Calculated properties

Within rev-vdW-DF2, an ultrathin sheet of ordered W0.5Mo0.5Se0.5Te1.5 (space group Pm, No. 6) (3-layer-thick film) (remark: doubtful) is found to have an ionization energy of 5.23 eV. Experiment gives CdF2 (Fm-3m) an ionisation energy of 11.7 eV (photoemission threshold, UPS). The (110) surface of fluorite CdF2 (space group Fm-3m) (5.6 Å film) was studied in HSE06@PBE, where its ionization energy equals 8.74 eV. A thin film exposing the (11-20) face of ordered Cd0.5Zn0.5Te (approximately 9 Å thick, {110} in cubic notation, with sulfur replacing the outermost tellurium) was studied in DFT-PBE, where its ionization energy equals 5.33 eV. An ultrathin sheet of BiSb3S3Te3 (space group Cm, No. 8) (2-layer-thick film) was studied in DFT (LDA) (remark: doubtful), where its ionization energy equals 6.07 eV. Within DFT (LDA), the Cs2TiBrICl4(100) surface (space group I4mm, No. 107) (film 3.7 angstroms in thickness) is found to have an ionization energy of 6.34 eV. Within HSE03, the ordered AlAs0.25Sb0.75(010) surface (space group Cm, No. 8) (film 6.4 angstroms in thickness) (remark: doubtful: the step to a band edge, which was taken from another method's bands, may not hold here) is found to have an ionization energy of 5.30 eV. The (001) surface of MgHf2O5 (space group Cmcm) (10.4 Å film) was studied in DFT-PBEsol, where its ionization energy equals 5.43 eV. the vacancy-ordered double perovskite Rb2SnBr6(111) surface (film 12.3 angstroms in thickness) was studied in DFT-r2SCAN, where its ionization energy equals 6.65 eV. Within DFT-r2SCAN, the (110) surface of chalcopyrite CdSnAs2 (space group I-42d) (6.5 Å film) is found to have an ionization energy of 5.20 eV. the zinc-blende SiC(110) surface (H-terminated 12.3 Å slab) was studied in HSE06@PBE, where its ionization energy equals 5.65 eV. Within DFT-PBE, the (110) surface of CuBS2 (space group I-42d) (5.3 Å film) is found to have an ionization energy of 5.56 eV. Experimentally, the (10-10) surface of ZnO (P63mc) has an ionisation energy of 7.82 eV ((10-10) face). the ZnO(10-10) surface (film 8.5 angstroms in thickness) was studied in DFT-PBE, where its ionization energy equals 5.81 eV. the ordered In0.5Ga0.5As(11-20) surface (space group P3m1, No. 156) (film 6.3 angstroms in thickness) was studied in DFT (LDA), where its ionization energy equals 5.33 eV. Within DFT (LDA), a sheet of PtZnO2 (space group P4/nmm) (3 layers) is found to have an ionization energy of 6.00 eV. Within DFT-PBE, the (100) surface of In5As2Sb3 (space group I-4m2) (4.6 Å film) is found to have an ionization energy of 4.81 eV. The (100) surface of Ga2AlSb3 (space group I-4m2) (6.6 Å film) was studied in HSE06@PBE, where its ionization energy equals 5.02 eV.